Simulation summary

With PBE0@PBE, we obtain for a neutral Se vacancy in Zn2SeS [P-4m2] (under +2% of biaxial strain in the (001) plane, 32-atom cell) a computed widest gap near the Fermi level of 3.231 eV and a computed gap between filled and empty levels of 3.231 eV. With revTPSS, we obtain for Ga4Te2SeS [P3m1] a computed widest gap near the Fermi level of 0.573 eV and a computed gap between filled and empty levels of 0.573 eV. With r2SCAN+D3(BJ), we obtain for In3AlN4 [Pm] a computed widest gap near the Fermi level of 0.758 eV and a computed gap between filled and empty levels of 0.758 eV. Calculations on monoclinic ordered Ge0.9Si0.1 [Cm] with PBE+D3 yield a computed widest gap near the Fermi level of 0.320 eV and a computed gap between filled and empty levels of 0.320 eV. Calculations on a neutral S monovacancy (site 2 of 7) in trigonal ordered SnS1.75Se0.25 [P3m1] (36 atoms per supercell) with HSE yield a computed widest gap near the Fermi level of 1.274 eV and a computed gap between filled and empty levels of 1.274 eV. With GGA-PBEsol, we obtain for a neutral O monovacancy (next to 2 Ge) in monoclinic lead metagermanate (PbGeO3) [C2/m] (30 atoms per supercell) a computed widest gap near the Fermi level of 0.519 eV and a computed gap between filled and empty levels of 0.390 eV. Experimentally, PbGeO3 (phase not stated) has an optical gap of 3.94 eV (powder, nanostructure, flower-like microstructures of nanorods 100-300 nm wide, optical absorption edge). Calculations on Ge3Si [R3m] with HSE06@PBE yield a computed widest gap near the Fermi level of 0.894 eV and a computed gap between filled and empty levels of 0.894 eV. With PBE0@PBE, we obtain for 8H-zinc sulfide [P6_3mc] a computed widest gap near the Fermi level of 3.931 eV and a computed gap between filled and empty levels of 3.931 eV. Measurements on it find a band gap of 3.83 eV (8H). Calculations on HfVO4 [Pmn21] with B3LYP yield a computed widest gap near the Fermi level of 3.027 eV, a computed gap between filled and empty levels of 3.027 eV and a largest spin moment on one atom of 1.020 μB. Calculations on sillimanite (Al2SiO5) [Pnma] with HSE06@PBE yield a computed widest gap near the Fermi level of 6.979 eV and a computed gap between filled and empty levels of 6.979 eV. Measurements on it find a band gap of 9.1 eV (single crystal, XPS valence edge plus core-level electron energy loss onset). Calculations on a P-on-S substitution (next to 1 Mg and 3 Zn) in rhombohedral ordered Mg0.25Cd0.25Zn0.5S [R3m] (25% P doping) with PBE+D3 yield a computed widest gap near the Fermi level of 0.708 eV and a computed gap between filled and empty levels of 0.000 eV. With r2SCAN+D3(BJ)-ATM, we obtain for hexagonal ordered Mo0.5W0.5S2 [P-6m2] ((0001) biaxial strain, ε∥ = -0.5%) a computed widest gap near the Fermi level of 1.130 eV and a computed gap between filled and empty levels of 1.130 eV. As measured, unstrained Mo0.5W0.5S2 (alloy, P63/mmc) has a band gap of 1.4 eV (photoluminescence at ambient conditions). Calculations on N substituting for O (site 2 of 8) in HfTi3O8 [Cm] (4.17% N) with HSE06+D3(BJ) (remark: doubtful) yield a computed widest gap near the Fermi level of 2.220 eV. With GGA-PBE, we obtain for K3TaNb2O9 [P4mm] a computed widest gap near the Fermi level of 1.511 eV and a computed gap between filled and empty levels of 1.511 eV. With PBE0, we obtain for zincblende beryllium selenide a computed widest gap near the Fermi level of 4.215 eV and a computed gap between filled and empty levels of 4.215 eV. In experiments on it, the band gap is 4.0 eV. Calculations on tetragonal ordered In0.5Ga0.25Al0.25N [I-4] ((001) biaxial strain, ε∥ = +1.5%) with HSE06@PBE yield a computed widest gap near the Fermi level of 1.902 eV and a computed gap between filled and empty levels of 1.902 eV.